Calculated properties

Crystal, Space group, System, Theory, Remark, Result, lab value
CuFeO2, P42/mmc, -, HSE06, -, "max. atomic moment 3.76 Bohr magnetons; saturation magnetization 0.00 T; lowest energy among non-FM spin configurations, referenced to FM -229 meV per magnetic atom", "CuFeO2 (delafosite, R-3m): ordered moment = 4.4 μB (for Fe); CuFeO2 (delafossite, rhombohedral, R-3m): saturation moment per atom = 1.25 μB (powder, in a saturating field, 8 K, pulsed-field magnetization)"
BiMoO4, #15, -, r²SCAN, -, elastic shear modulus 66 GPa; Young's modulus E 162 GPa, -
LaN5Sr3W, #2, -, r²SCAN, -, calculated min. direct gap 1.39 eV, -
Bi2Cs2O7Sr, #5, -, "a learned potential, on a structure that the potential relaxed and DFT didn't", -, "equilibrium volume V0 from ML force field relaxation only (no DFT relaxation) 20.78 Å^3/atom; E_f (MLIP energy and geometry, not DFT-relaxed) -1.487 eV/atom; MLP-predicted formation energy with respect to competing phases for a structure relaxed by the MLP only, without DFT 102 meV per atom", -
BeSnN2, P21, -, r2SCAN+rVV10, -, calculated electronic band gap 1.61 eV, -
(211)-oriented Cd3Pr surface, #225, -, r²SCAN, -, γ_surf 0.89 J m-2, -
Cr2Cu5Ga3, #123, -, r²SCAN, -, "max. atomic moment 3.30 Bohr magnetons; saturation magnetization 0.00 T; absolute DOS spin polarization at EF 0.00 %; lowest energy among non-FM spin configurations, referenced to FM -171 meV per magnetic atom", -
Al3NbO6, #1, -, r²SCAN, -, crystal density 4.53 g/cm^3; ΔE vs. competing phases 61 meV per atom; cohesive energy of the solid 6.49 eV/atom, -
Ag3As2, #57, -, r2SCAN+rVV10, -, average volume per atom 19.3 Å^3/atom, -
Nb2O5Ta, #148, -, r²SCAN, -, average volume per atom 12.9 Å^3/atom, -
AlVMoO4, Imma, -, r2SCAN+U, -, "max. atomic moment 2.14 Bohr magnetons; saturation magnetization 0.00 T; lowest energy among non-FM spin configurations, referenced to FM -375 meV per magnetic atom", -
BCoFe, #127, -, revTPSS, -, crystal density 8.09 g/cm^3; N(EF) 0.87 per eV per atom, -
(-111)-oriented Rb4KBaMg8Ga8(NO)F48·2H2O surface, #1, -, r²SCAN, -, γ_surf 0.49 J m-2, -
CuNiS4Y, #91, -, r2SCAN+rVV10, -, formation energy -0.99 eV/atom, -
Cs4N10O, #5, -, HSE06, -, calculated electronic band gap 2.11 eV, -
Co3In, #129, -, r²SCAN, the magnetic order is undecided, net magnetic moment μ 1.35 Bohr magnetons per atom, -
FeGaMnTi, #216, -, r2SCAN+rVV10, -, formation energy -0.28 eV/atom, -
Ge2La2Pt, #141, -, r²SCAN, -, crystal density 8.25 g/cm^3; ΔE vs. competing phases 30 meV per atom; cohesive energy of the solid 5.34 eV/atom; N(EF) 0.39 per eV per atom, -
Th3Fe14Be, P-62m, -, r²SCAN, -, "max. atomic moment 2.69 Bohr magnetons; saturation magnetization 1.37 T; absolute DOS spin polarization at EF 58 %; lowest energy among non-FM spin configurations, referenced to FM 46 meV per magnetic atom", -
CrGe4Mo, #22, -, PBEsol, -, formation energy -0.04 eV/atom, -
B5N3O3, #59, -, r²SCAN, -, net magnetic moment μ 0.00 Bohr magnetons per atom, -
AlPO4, I41, (110) surface, r²SCAN, -, γ_surf 0.67 J m-2, -
N4TbTiV, #91, -, r²SCAN, -, formation energy -1.26 eV/atom, -
B2Co5MnTa2, #127, -, r²SCAN, -, "max. atomic moment 3.30 Bohr magnetons; saturation magnetization 0.85 T; absolute DOS spin polarization at EF 78 %; lowest energy among non-FM spin configurations, referenced to FM 38 meV per magnetic atom", -